When α-Sn [Fd-3m] is calculated with revTPSS (remark: without LO-TO splitting), the highest zone-center phonon frequency is 187 cm-1. Experimentally, Sn (alpha (diamond cubic), Fd-3m) has a highest zone-centre phonon of 196.7 cm⁻¹ (film, 300 K, Raman mapping).

When cubic ordered LaSb₀.₂₅As₀.₇₅ [Pm3̄m] is calculated with PET-MAD-S 1.6 (machine-learned potential) (remark: without LO-TO splitting), the highest zone-center phonon frequency is 164 cm-1.

When cubic Sn₅C₃ [P4̄3m] is calculated with r²SCAN (remark: without LO-TO splitting), the highest zone-center phonon frequency is 480 cm-1.

We ran GGA-PBEsol on NaCl-type hafnium carbide ((001)-plane biaxial strain: -1%) (remark: without LO-TO splitting) and found that its highest zone-center phonon frequency is 481 cm-1.

We ran AM05 on rutile SnO2 [P42/mnm] (-2% biaxial strain in the (110) plane) (remark: without LO-TO splitting) and found that its highest zone-center phonon frequency is 788 cm-1. Measurements on unstrained SnO2 (rutile (cassiterite), P42/mnm) find a highest zone-centre phonon of 773 cm⁻¹ (Raman).

When tetragonal PtCuAl₂ [P4/mmm] is calculated with PET-OMat-S (machine-learned potential) (remark: without LO-TO splitting), the highest zone-center phonon frequency is 365 cm-1.

We ran SevenNet-l3i5 (machine-learned potential) on Ga3PBi2 [Imm2] (remark: without LO-TO splitting) and found that its highest zone-center phonon frequency is 308 cm-1.

When tetragonal LiCu₄PAs₂ [P4/mmm] is calculated with PET-OMAD-S (machine-learned potential) (remark: without LO-TO splitting), the highest zone-center phonon frequency is 546 cm-1.

When tetragonal La₂Ag₄MgTl [P4/mmm] is calculated with PET-MAD-S 1.6 (machine-learned potential) (remark: without LO-TO splitting), the highest zone-center phonon frequency is 166 cm-1.

We ran MACE-MPA-0 (machine-learned potential) on TiMoSi2 [Pmm2] (remark: doubtful: it relaxed to a cell whose proportions differ from the given one's by over 8%; without LO-TO splitting) and found that its highest zone-center phonon frequency is 321 cm-1.

When CsCl-type RbI [Pm-3m] is calculated with DFT-LDA (remark: without LO-TO splitting), the highest zone-center phonon frequency is 73 cm-1. Measurements on RbI (Fm-3m) find a highest zone-centre phonon of 76 cm⁻¹ (film, far-infrared transmission).

When B2 AlRu [Pm-3m] is calculated with GGA-PBEsol (remark: without LO-TO splitting), the highest zone-center phonon frequency is 322 cm-1.

When trigonal ordered Mg₀.₅Cd₀.₅S [P3m1] (under uniaxial strain of +1% in the [11̄00] direction) is calculated with GGA-PBE (remark: without LO-TO splitting), the highest zone-center phonon frequency is 315 cm-1.

We ran GGA-PBE on zincblende Sn₀.₅Ge₀.₅ (remark: without LO-TO splitting) and found that its highest zone-center phonon frequency is 218 cm-1.

When rhombohedral NaAsNI [R3m] is calculated with PET-MAD-S 1.6 (machine-learned potential) (remark: without LO-TO splitting), the highest zone-center phonon frequency is 385 cm-1.

When WC-type vanadium nitride (under uniaxial strain of +3% in the [11̄00] direction, other dimensions fixed) is calculated with SevenNet-l3i5 (machine-learned potential) (remark: without LO-TO splitting), the highest zone-center phonon frequency is 433 cm-1.

We ran GFN1-xTB (tight binding) on rhombohedral ordered Si₀.₅Ge₀.₅ [R3̄m] ((0001)-plane biaxial strain: +2%) (remark: without LO-TO splitting) and found that its highest zone-center phonon frequency is 399 cm-1. Measurements on Si0.5Ge0.5 (diamond-type random alloy, Fd-3m) find a highest zone-centre phonon of 490 cm⁻¹ (film, 300 K, Raman scattering).

When PbZrO3 [P4mm] is calculated with DFT-LDA (remark: without LO-TO splitting), the highest zone-center phonon frequency is 573 cm-1.

We ran rev-vdW-DF2 on trigonal Sr₂Bi₂Se₅ [P3̄m1] (remark: without LO-TO splitting) and found that its highest zone-center phonon frequency is 189 cm-1.

When orthorhombic SnHg₂Zn₂S₅ [Imm2] is calculated with MACE-MPA-0 (machine-learned potential) (remark: without LO-TO splitting), the highest zone-center phonon frequency is 296 cm-1.

We ran GGA-PBE on ScBN2 [P4/mmm] (remark: without LO-TO splitting) and found that its highest zone-center phonon frequency is 695 cm-1.

We ran GGA-PBE on orthorhombic In₂GaAs₃ [Imm2] (in the In₂GaP₃ lattice) (remark: without LO-TO splitting) and found that its highest zone-center phonon frequency is 281 cm-1.

We ran PET-OMat-S (machine-learned potential) on Ru3Si [Fm-3m] (remark: without LO-TO splitting) and found that its highest zone-center phonon frequency is 229 cm-1.

When orthorhombic Mn₂FeNi₃ [Cmmm] is calculated with MEAM (force field) (remark: doubtful: it relaxed to a cell whose proportions differ from the given one's by over 8%; without LO-TO splitting), the highest zone-center phonon frequency is 280 cm-1.

When monoclinic Ti₃VO₈ [C2/m] is calculated with SevenNet-0 (machine-learned potential) (remark: without LO-TO splitting), the highest zone-center phonon frequency is 735 cm-1.

We ran r2SCAN+rVV10 on La2Si2O7 [Fd-3m] (-2.4% uniaxial strain along [001], other dimensions held) (remark: without LO-TO splitting) and found that its highest zone-center phonon frequency is 699 cm-1.

When monoclinic PtNiCu₂ [C2/m] (4.5 GPa) is calculated with PET-OMat-S (machine-learned potential) (remark: without LO-TO splitting), the highest zone-center phonon frequency is 266 cm-1.

When rhombohedral Li₂CaMn₃O₈ [R3̄m] is calculated with GGA-PBE (remark: without LO-TO splitting), the highest zone-center phonon frequency is 628 cm-1.

We ran GGA-PBEsol on tetragonal GeSi₂ [I4̄m2] ((001)-plane biaxial strain: +0.5%) (remark: without LO-TO splitting) and found that its highest zone-center phonon frequency is 475 cm-1.

We ran DFT-LDA on cubic ordered InSe₀.₇₅S₀.₂₅ [Pm3̄m] (under uniaxial strain of +3% in the [111] direction, other dimensions fixed) (remark: without LO-TO splitting) and found that its highest zone-center phonon frequency is 153 cm-1.

When HfZrSi4N8 [Pm] is calculated with PET-OMAD-S (machine-learned potential) (remark: without LO-TO splitting), the highest zone-center phonon frequency is 1004 cm-1.

When tetragonal Fe₉Ga₂Ge [I4/mmm] is calculated with PET-OMat-S (machine-learned potential) (remark: without LO-TO splitting), the highest zone-center phonon frequency is 284 cm-1.